Computed values

[HSE06@PBE] LiBGeO4 (I-4): calculated largest energy gap near the Fermi level = 6.435 eV, calculated HOMO-LUMO gap = 6.435 eV
[PBEsol] TlNaF2 (R-3m), Mn dopant on a Na site (Mn(Na)), 1 in 7 (remark: doubtful: the moment doesn't fit the electron count, so bands are partly filled on this k-mesh): calculated largest energy gap near the Fermi level = 1.032 eV, calculated HOMO-LUMO gap = 0.000 eV
[PBEsol] Si12CN15 (Pm): calculated largest energy gap near the Fermi level = 3.022 eV, calculated HOMO-LUMO gap = 0.384 eV
[MS2] ordered Al0.375Ga0.625As (P1), neutral As-on-Al antisite defect (As(Al)) (site 1 of 3), 32-atom cell: calculated largest energy gap near the Fermi level = 0.325 eV, calculated HOMO-LUMO gap = 0.325 eV
[LDA] rutile titanium dioxide, In dopant on a Ti site (In(Ti)), 12.5% In: calculated largest energy gap near the Fermi level = 1.823 eV, calculated HOMO-LUMO gap = 0.000 eV; vs measured: undoped TiO2 (rutile, P42/mnm): band gap = 3.03 eV
[PBEsol] Ge2PBr, C dopant on a P site (C(P)) in a sheet, under +2% of biaxial strain in its plane, 1 in 8: calculated largest energy gap near the Fermi level = 0.635 eV, calculated HOMO-LUMO gap = 0.000 eV
[HSE06@PBE] In2GaAlO6 (R3), neutral Al-on-Ga antisite defect (Al(Ga)), 40-atom cell: calculated largest energy gap near the Fermi level = 3.499 eV, calculated HOMO-LUMO gap = 3.499 eV
[HSE06@PBE] NaInS2 (R-3m): calculated largest energy gap near the Fermi level = 2.779 eV, calculated HOMO-LUMO gap = 2.779 eV; vs measured: band gap = 2.3 eV
[HSE06] Al4TeSeS2 (P3m1): calculated largest energy gap near the Fermi level = 0.946 eV, calculated HOMO-LUMO gap = 0.946 eV
[HSE06] GaAlO3 (R32), neutral Ga-on-Al antisite defect (Ga(Al)), 40-atom cell: calculated largest energy gap near the Fermi level = 5.456 eV, calculated HOMO-LUMO gap = 5.456 eV; vs measured: GaAlO3 (alloy, R-3c): band gap = 6.45 eV (film, XPS energy-loss onset)
[r2SCAN+D3(BJ)-ATM] B8 barium oxide, neutral missing O atom (v(O)), 36-atom cell: calculated largest energy gap near the Fermi level = 2.552 eV, calculated HOMO-LUMO gap = 0.431 eV; vs measured: undoped BaO (rocksalt, Fm-3m): band gap = 4.0 eV
[PBE+D3] moissanite-6H (silicon carbide), N dopant on a C site (N(C)) (site 2 of 3), 16.7% N (remark: doubtful): calculated largest energy gap near the Fermi level = 0.951 eV; vs measured: undoped SiC (6H, P63mc): band gap = 3.0 eV (300 K, indirect)
[HSE06] magnesium alanate, Pb dopant on an Al site (Pb(Al)) in a sheet, 1 in 8: calculated largest energy gap near the Fermi level = 3.437 eV, calculated HOMO-LUMO gap = 0.804 eV, highest spin magnetic moment among all atomic sites = 0.148 μB
[SCAN] ordered Sn0.5Si0.5O2 (P2_1): calculated largest energy gap near the Fermi level = 3.022 eV, calculated HOMO-LUMO gap = 3.022 eV
[PBE] half-Heusler ZrPtSn, Ga dopant on a Sn site (Ga(Sn)), 1 in 16: calculated largest energy gap near the Fermi level = 0.983 eV, calculated HOMO-LUMO gap = 0.000 eV
[HSE06@PBE] GaBAs2 (R3m), neutral As-on-Ga antisite, 28-atom cell: calculated largest energy gap near the Fermi level = 0.646 eV, calculated HOMO-LUMO gap = 0.646 eV